Calculated properties

- YHfGa6 (space group P4/mmm): rev-vdW-DF2 V/N 18.2 A^3/atom
- CuLiO (space group I4/mmm): r²SCAN electronic part of the relative permittivity (εel) 5.44, lowest optical phonon frequency at Γ 98 cm-1, highest Γ-point phonon frequency including LO–TO splitting 653 cm-1, wavenumber of the lowest infrared-active vibration 328 cm-1, static birefringence 0.402
- Ti₂La₃LiO₉ (space group P2₁/c): r²SCANh (remark: without LO-TO splitting) ω_max(Γ) 747 cm-1
- ordered CuGaTe₀.₅S₁.₅ (space group C2), gap: HSE06, wavelength: 589, thickness: 500: r²SCAN+rVV10 with independent particles and HSE06's gap difference in optical absorption threshold between polarizations 0.20 eV, linear absorption coefficient at a wavelength of 589 nm 2.91 per μm, maximum theoretical power conversion efficiency (PCE) of a solar absorber layer 500 nm thick 23.4 %, independent-particle electronic dielectric constant 7.63
- Bi₄La₂O₉ (space group C2): HSE E_f -1.91 eV per atom
- PbRhMg₅ (space group P4/mmm): r²SCAN theoretical VBM–CBM gap 0.00 eV
- Zn4OSe3 (space group P-43m), (100) surface: r²SCAN surface energy γ 0.51 J m-2
- Ge₁₉Sb₄I₄ (space group P4̄3n), (110)-oriented surface: r²SCAN (remark: may be polar) surface energy γ 0.73 J m-2
- MnCs₃H₅ (space group I4/mcm): Meep, on r²SCAN with the gap of HSE06 extinction ratio of the wire-grid polariser at a wavelength of 365 nm 0.0 dB, wire-grid transmittance T at λ = 365 nm 96 %
- monazite-type yttrium orthophosphate: HSE theoretical Eg^dir 7.63 eV, theoretical band gap with SOC 7.62 eV [experiment: YPO4 (I41/amd): optical gap 8.55 eV (powder, 7 K, exciton peak in VUV luminescence excitation spectrum)]
- V₂Hf₂C₃ (space group C2/m): r²SCAN E_f -0.84 eV per atom
- BiSbTeSe₂ (space group R3m): r²SCAN+rVV10 magnetic moment 0.00 μB per atom
- RuCaO₄ (space group Pbcn): r²SCAN+DMFT at 600 K, paramagnetic, with an assumed rate for phonons ρ(T = 600 K) calculated within DMFT 3640 μΩ·cm, DFT+DMFT thermopower S(600 K) 13.9 μV/K
- Ta₂B (ditantalum boride) (space group I4/mcm): r²SCAN, from the optical spectrum intraband plasma energy ħω_p 4.67 eV
- Fe2Co3Si (space group P-3m1), (01-12) surface: r²SCAN work function Φ 4.86 eV
- LaOI (lanthanum oxyiodide) (space group P4/nmm): HSE06+D3 V/N 24.6 A^3/atom [experiment: volume 26.12 Å³/atom (diffraction)]
- Sc2CoGeSi (space group C2/m): r²SCAN E_f -0.83 eV per atom
- EuCd2I6 (space group R-3m): Boltzmann equation in r²SCAN+rVV10 (remark: without scattering by spins) isotropically averaged lattice contribution to the thermal conductivity at room temperature (vdW-corrected r2SCAN) 0.80 W/m·K
- CdSr₃O₄ (space group Pm3̄m): HSE06 with spin-orbit coupling where it matters, at 300 K hole density-of-states effective mass (HSE06) 2.95 m_0
- AuSCl (space group P-1): rev-vdW-DF2 ρ 6.08 g/cm3, energy above the convex hull of competing phases 10 meV/atom
- AlFe₃Nb₂ (space group P6₃/mmc): r²SCAN magnetic moment 0.00 μB per atom
- CaAlO₄B (space group Ccc2): r²SCAN V/N 12.9 A^3/atom [experiment: volume 12.89 Å³/atom (diffraction)]
- PtMgLa₂O₆ (space group P2₁/c): AMSET without the carriers' screening of phonons (r²SCAN's bands fitted to HSE06's, with spin-orbit coupling) ratio of POP to total scattering rate for electrons in the pristine crystal at T = 900 K 95 %, best-to-worst-axis S²σ ratio at 900 K from AMSET, at the electron concentration that maximizes the best-axis S²σ 1.7, AMSET power factor at 900 K and optimal electron doping along the most favourable axis 3.2 μW/(cm K²), n-type electrical conductivity from AMSET at a carrier density of 10¹⁹ cm⁻³ and T = 900 K 1 S/cm, electron drift mobility μ computed using AMSET at a carrier density of 10¹⁹ cm⁻³ and 900 K 1 cm²/Vs
- AlCo₄Mn₃ (space group I4/mmm), (104)-oriented surface: r²SCAN surface energy γ 2.57 J m-2